DFT results

Q: What does RPBE give for anti-CdCl2-type cesium oxide (at p = 6 GPa)?
A: The computed smallest direct gap is 2.590 eV.
As measured, Cs2O (R-3m) at ambient pressure has a smallest direct gap of 2.2 eV (powder, 4.2 K, optical absorption).